We ran MACE-MPA-0 (machine-learned potential) on CoNiCuAl3 (space group P3m1) and found that its formation energy per atom is -0.49 eV atom⁻¹.
We ran LDA on Ir1 Pd3 Si4 (space group Pm) (remark: doubtful: it includes the strain energy of another functional's geometry) and found that its formation energy per atom is -0.64 eV atom⁻¹.
We ran MACE-MPA-0 (machine-learned potential) on Co1 Cu4 Ni1 (space group R3̄m) and found that its formation energy per atom is 0.57 eV atom⁻¹.
We ran RPBE on LN-type ZnTiO₃ (remark: doubtful: it includes the strain energy of another functional's geometry) and found that its formation energy per atom is -2.21 eV atom⁻¹. Experiment gives ZnTiO3 (R-3) a formation enthalpy of -309.1 kcal/mol (298 K).
When Mo3 N4 Zr1 (space group C2/m) is calculated with PET-OMat-S (machine-learned potential), the formation energy per atom is -0.62 eV atom⁻¹.
We ran PBE on Co1 Nb1 Ru5 Ta1 (space group Immm) and found that its formation energy per atom is -0.15 eV atom⁻¹.
We ran PBEsol on Ge2SnN4 (space group R3m) (remark: doubtful: it includes the strain energy of another functional's geometry) and found that its formation energy per atom is 0.00 eV atom⁻¹.
When Ga1 Se1 Te1 Tl1 (space group P4/mbm) is calculated with PBEsol, the formation energy per atom is -0.42 eV atom⁻¹.
When Ag1 As2 In3 Se2 (space group P4̄m2) is calculated with r²SCAN, the formation energy per atom is -0.46 eV atom⁻¹.
We ran PBEsol on C1 N2 Nb2 Ti1 (space group P3m1) and found that its formation energy per atom is -1.21 eV atom⁻¹.
We ran PET-OMat-S (machine-learned potential) on ordered Cd₀.₅Zn₀.₅Te (space group P3m1) and found that its formation energy per atom is -0.45 eV atom⁻¹.
When ordered InP₀.₇₅Sb₀.₂₅ (space group Amm2) is calculated with PBE, the formation energy per atom is -0.16 eV atom⁻¹.
We ran PBE+U on Fe3 O6 S1 (space group R3) and found that its formation energy per atom is -1.44 eV atom⁻¹.
We ran PBEsol on a 2D form of Nb1 O4 V1 (remark: doubtful: it includes the strain energy of another functional's geometry) and found that its formation energy per atom is -2.23 eV atom⁻¹.
We ran SevenNet-0 (machine-learned potential) on Ag3 Ni3 Sn2 (space group P4mm) and found that its formation energy per atom is -0.07 eV atom⁻¹.
We ran r²SCAN+rVV10 on paraelectric LiNbO₃ (remark: doubtful: it includes the strain energy of another functional's geometry) and found that its formation energy per atom is -2.71 eV atom⁻¹. Measurements on LiNbO3 (rhombohedral, R3c) find a formation enthalpy of -1342 kJ/mol, or -2.782 eV/atom (powder, 298 K, oxide melt solution calorimetry with thermochemical cycle).